Computed values

At the r²SCAN level, Sr4CdO5 [C2/m] shows a lattice constant a of 11.87 Å, a cell length b of 3.599 Å, a unit-cell parameter c of 8.776 Å, a mass density of 5.506 g cm⁻³, an average nearest-neighbour interatomic distance of 2.501 Å and a cell angle beta (conventional cell) of 119.1 °.
At the HSE06 level, niobium substituting for aluminum (site 3 of 3) in aluminum tetraoxycarbide (Al4CO4) [Cmc2_1] (with 4.17% niobium) shows a lattice constant a of 5.781 Å, a cell length b of 8.546 Å, a unit-cell parameter c of 9.156 Å, a ⟨d⟩ from the doped site to its 4 NNs of 2.055 Å and a relative variation of the volume per atom of 1.419 %.
According to PBEsol, In4N2PAs [Cm] has a lattice constant a of 6.644 Å, a cell length b of 3.837 Å, a unit-cell parameter c of 13.12 Å, a mass density of 5.977 g cm⁻³, an average nearest-neighbour interatomic distance of 2.304 Å and an average bond length from As to its 4 closest atoms of 2.572 Å.
According to r²SCAN, Pd9Mg2Ca [P4/mmm] has a lattice constant a of 4.000 Å and a unit-cell parameter c of 11.90 Å.
According to r²SCAN, calcium substituting for yttrium (site 1 of 2) in yttrium(III) telluride (Y2Te3) [Fddd] (site fraction 1/16) has a lattice constant a of 8.748 Å, a cell length b of 12.34 Å, a unit-cell parameter c of 26.25 Å, a ⟨d⟩ from the doped site to its 6 NNs of 3.154 Å and a relative variation of the volume per atom of -0.049 %.
At the r²SCAN level, ordered Mg0.5Cd0.5Te [C2/m] shows a lattice constant a of 14.13 Å, a cell length b of 4.253 Å and a unit-cell parameter c of 7.385 Å.
At the r²SCAN level, PtRhMo2 [Pmm2] shows a lattice constant a of 2.733 Å, a cell length b of 4.434 Å and a unit-cell parameter c of 4.881 Å.
According to PBEsol, titanium substituting for manganese in CuMnZr2 [P4/mmm] (site fraction 1/8) has a lattice constant a of 3.198 Å, a unit-cell parameter c of 6.418 Å, a ⟨d⟩ from the doped site to its 8 NNs of 2.815 Å and a relative variation of the volume per atom of 1.411 %.
At the HSE06 level, CuScSrTe3 [Cmcm] shows a lattice constant a of 4.261 Å, a cell length b of 14.36 Å, a unit-cell parameter c of 10.96 Å, a mass density of 5.734 g cm⁻³, an average nearest-neighbour interatomic distance of 2.800 Å and a shortest interatomic distance of 2.623 Å.
At the r²SCAN level, Cl substituting for Se in PbCd4S3Se2 [C2/m] (1 in 10) shows a lattice constant a of 13.26 Å, a cell length b of 3.981 Å, a unit-cell parameter c of 9.815 Å, a ⟨d⟩ from the doped site to its 6 NNs of 2.959 Å and a relative variation of the volume per atom of 0.206 %.
At the r²SCAN level, V2W3N5 [P-6m2] shows a lattice constant a of 2.812 Å and a unit-cell parameter c of 13.94 Å.
At the HSE06 level, CsP2H3O6 [P-1] shows a lattice constant a of 7.538 Å, a cell length b of 7.646 Å and a unit-cell parameter c of 7.985 Å.
According to r²SCAN, Sn substituting for Sb in Y2Pd6Sb3 [P31m] (1 in 9) has a lattice constant a of 7.661 Å, a unit-cell parameter c of 4.451 Å, a ⟨d⟩ from the doped site to its 5 NNs of 2.599 Å and a relative variation of the volume per atom of -0.104 %.
At the r²SCAN+D3(BJ) level, phosphorus substituting for antimony in Bi3SbS2Te4 [Pm] (site fraction 1/4) shows a lattice constant a of 7.234 Å, a cell length b of 4.299 Å, a unit-cell parameter c of 10.47 Å, a ⟨d⟩ from the doped site to its 6 NNs of 3.033 Å and a relative variation of the volume per atom of 0.433 %.
According to r²SCAN, Te substituting for As (site 1 of 2) in Ga3P2As [Pm] (12.5% Te) has a lattice constant a of 6.800 Å, a cell length b of 3.929 Å, a unit-cell parameter c of 9.597 Å, a ⟨d⟩ from the doped site to its 4 NNs of 2.667 Å and a relative variation of the volume per atom of 1.559 %.
According to r²SCAN+rVV10, AlSiTe [R-3m] has a lattice constant a of 3.994 Å, a unit-cell parameter c of 35.34 Å, a mass density of 3.728 g cm⁻³, an average nearest-neighbour interatomic distance of 2.498 Å and an average layer spacing d_avg of 11.78 Å.
At the r²SCAN level, NbTi3O8 [Cm] shows a lattice constant a of 10.32 Å, a cell length b of 3.848 Å and a unit-cell parameter c of 7.694 Å.
According to r²SCAN, Cu7GaSi2 [I4/mmm] has a lattice constant a of 3.990 Å, a unit-cell parameter c of 16.49 Å, a mass density of 7.220 g cm⁻³, an average nearest-neighbour interatomic distance of 2.394 Å and a shortest interatomic distance of 2.349 Å.
According to r²SCAN, B3InSb3As [Pmm2] has a lattice constant a of 3.790 Å, a cell length b of 3.837 Å, a unit-cell parameter c of 11.28 Å, a mass density of 5.947 g cm⁻³, an average nearest-neighbour interatomic distance of 2.309 Å and an average bond length from In to its 4 closest atoms of 2.666 Å.
According to r²SCAN, tantalum substituting for hafnium (site 2 of 2) in HfAs [R3m] (site fraction 1/14) has a lattice constant a of 3.720 Å, a unit-cell parameter c of 19.65 Å, a ⟨d⟩ from the doped site to its 6 NNs of 2.676 Å and a relative variation of the volume per atom of -0.820 %.
According to r²SCAN, SnAg3Se3 [R-3] has a lattice constant a of 7.308 Å and a unit-cell parameter c of 21.60 Å.
At the r²SCAN level, AlGa2P2Sb [Fmmm] shows a lattice constant a of 5.382 Å, a cell length b of 5.384 Å, a unit-cell parameter c of 15.82 Å, a mass density of 5.074 g cm⁻³, an average nearest-neighbour interatomic distance of 2.528 Å and an average bond length from Sb to its 6 closest atoms of 2.739 Å.
According to r²SCAN, Ga9Ir2 [Pc] has a lattice constant a of 6.440 Å, a cell length b of 6.399 Å and a unit-cell parameter c of 8.764 Å. When it is measured, a = 6.433, b = 6.41, c = 8.807 Å (X-ray diffraction, on the paper's own axes).
At the r²SCAN+rVV10 level, CdPbSTe [Pmm2] shows a lattice constant a of 4.153 Å, a cell length b of 7.168 Å and a unit-cell parameter c of 7.322 Å.